Task: estimate the r²SCAN result for the (001) C54 titanium digermanide surface (space group Fddd, orthorhombic) (11.0 Å film) (remark: doubtful: it includes the strain energy of another functional's geometry).
Answer: surface energy 1.68 J/m2

Q: What does GGA-PBEsol give for the (001) scheelite-type calcium molybdate surface (8.5 Å film)?
A: The surface energy is 0.47 J/m2.

Task: estimate the GGA-PBE result for YScAlInN4 (space group Pmm2, orthorhombic) (remark: doubtful).
Answer: hole mass (harmonic mean over directions) 0.579 m_e

Q: What does PET-OMat-S (machine-learned potential) give for CoAgAl2 (space group P4/mmm, tetragonal)?
A: The volume is 14.1 Å³/atom.

Task: estimate the GGA-PBEsol result for O substituting for N (O_N) in ordered Ta0.5Nb0.5N (space group P-6, hexagonal) (1 in 18).
Answer: substitution energy -0.79 eV

Task: estimate the GGA-PBEsol result for the (11-20) surface of NiFe (space group P-6m2) (4.9 Å film).
Answer: net magnetic moment 1.78 μB/atom

Q: What does GGA-PBEsol give for half-Heusler ZrCoBi?
A: The volume is 19.3 Å³/atom.

Q: What does r2SCAN+rVV10 give for a neutral vacancy on the Si sublattice (V_Si) in stishovite (silica) (space group P4_2/mnm, tetragonal) (24-atom cell) (remark: doubtful: the moment doesn't fit the electron count, so bands are partly filled on this k-mesh)?
A: The net spin moment of the cell is 3.814 μB and the largest spin moment on one atom is 0.512 μB.

Q: What does HSE03 give for ordered Hf0.5Zr0.5Se2 (space group P2_1/m, monoclinic)?
A: The calculated smallest direct gap is 0.795 eV.

Q: What does r²SCAN give for Te substituting for As (Te_As) (8-fold site) in RbZn4As3 (space group P4/mmm, tetragonal) (1 in 12) (remark: doubtful)?
A: The substitution energy is 0.63 eV.

Task: estimate the PBE0@PBE result for a sheet of germanium monosulfide (GeS) (space group R3m, rhombohedral) (1 layer).
Answer: calculated band gap 3.97 eV
When GeS (Pnma) is measured, the band gap is 1.6 eV (nanostructure, 60 layers, absorption edge).

Task: estimate the r²SCAN result for the (100) Fe3NiP2 surface (space group Pmn2_1, orthorhombic) (3.5 Å film).
Answer: net magnetic moment 1.31 μB/atom

Task: estimate the rev-vdW-DF2 result for a sheet of AgP2VSe6 (space group C2) (1 layer).
Answer: largest spin moment on one atom 1.874 μB

Q: What does GGA-PBE give for the (100) facet of lanthanum aluminate (LaAlO3) (space group I4/mcm, tetragonal) (8.1 Å film)?
A: The ionization energy is 6.07 eV.

Q: What does DFT-LDA give for Al substituting for Ge (Al_Ge) (site 5 of 5) in Sn3Ge5CSi3 (space group P3m1, trigonal) (6.67% Al)?
A: The density of states within about 0.4 eV of the Fermi level is 0.096 states/eV per atom.

Task: estimate the r2SCAN+rVV10 result for the (001) rock-salt indium nitride surface (space group Fm-3m, cubic) (11.6 Å film).
Answer: density of states within about 0.2 eV of the Fermi level 0.107 states/eV per atom

Task: estimate the rev-vdW-DF2 result for a sheet of 3R-molybdenum diselenide (2 layers) (remark: doubtful).
Answer: electron affinity 4.14 eV

Task: estimate the GGA-PBE result for platinum(II) sulfide (PtS) (space group P4_2/mmc, tetragonal).
Answer: formation energy -0.43 eV/atom
Measurements on it find a formation enthalpy of -83.7 kJ/mol (powder, 298 K).

Task: estimate the DFT-LDA result for a sheet of tin(IV) fluoride (SnF4) (space group I4/mmm, tetragonal) (2 layers).
Answer: calculated band gap 3.75 eV

Task: estimate the PBE0@PBE result for the (110) zinc-blende Si0.5Ge0.5 surface (7.9 Å film, hydrogen-capped).
Answer: calculated band gap 2.61 eV
Experiment gives Si0.5Ge0.5 (alloy, amorphous) an optical gap of 1.43 eV (film, hydrogenated a-Si,Ge:H, about 50 at.% Ge, magnetron sputtered, Tauc plot).

Task: estimate the GGA-PBEsol result for the (001) tetragonal tungsten disilicide surface (space group I4/mmm, tetragonal) (3.9 Å film).
Answer: work function 4.51 eV
Measurements on WSi2 (I4/mmm) find a work function of 4.7 eV (300 K).

Task: estimate the GGA-PBEsol result for spinel Sc2MgS4.
Answer: shear modulus (Hill average) 24.67 GPa, Young's modulus (Hill average) 66.73 GPa, elastic constant C11 94.81 GPa, elastic constant C12 65.77 GPa and elastic constant C44 35.18 GPa

Task: estimate the DFT-LDA result for a neutral vacancy on the Te sublattice (V_Te) in ordered HfSSe0.5Te0.5 (space group Pm, monoclinic) (24-atom cell).
Answer: density of states within about 0.4 eV of the Fermi level 0.365 states/eV per atom

Task: estimate the rev-vdW-DF2 result for a sheet of ordered Sn0.5Ge0.5Se0.5Te0.5 (space group Pm, monoclinic) (2 layers) (remark: doubtful).
Answer: ionization energy 4.97 eV